Calculated properties

L12 Mn$_3$Ge by HSE06 (remark: doubtful) => volume 16.7 Å³/atom
SrCuNiZn2 [Cmcm] by HSE06 => volume 18.8 Å³/atom
Si$_4$C$_3$Ge [P$\bar{4}$3m], +1% biaxial strain in the (001) plane by BEEF-vdW => volume 13.0 Å³/atom
Sc$_4$Au$_3$Cd [R$\bar{3}$m], at 3 GPa by MACE-MPA-0 (machine-learned potential) => volume 19.7 Å³/atom
ZnTe [F$\bar{4}$3m], +1.6% uniaxial strain along [111] by PBEsol+D3(BJ) => volume 27.0 Å³/atom [measured: unstrained ZnTe (F-43m): volume 28.08 Å³/atom (diffraction)]
SiSn [P$\bar{6}$m2], +1.6% biaxial strain in the (0001) plane by r2SCAN => volume 27.9 Å³/atom
Mn$_2$ReFeB$_4$ [Pm] by BEEF-vdW => volume 8.8 Å³/atom
MoTe2 [P-6m2] by rev-vdW-DF2 => volume 29.2 Å³/atom [measured: MoTe2 (P63/mmc): volume 24.96 Å³/atom (diffraction)]
PbSnSSe [P2/m], -1.6% biaxial strain in the (010) plane by HSE06 => volume 26.5 Å³/atom
CsZn₄P₃ [P4/mmm, tetragonal] by r2SCAN => volume 21.5 Å³/atom [measured: volume 21.56 Å³/atom (200 K, diffraction)]
Na2SnTeO6 [R3], -2% uniaxial strain along [0001] by PBEsol => volume 13.0 Å³/atom [measured: unstrained Na2SnTeO6 (P21/c): volume 11.35 Å³/atom (diffraction)]
Si [Ia$\bar{3}$], at 4 GPa by rSCAN => volume 17.6 Å³/atom [measured: Si (Ia-3) at ambient pressure: volume 18.26 Å³/atom (diffraction)]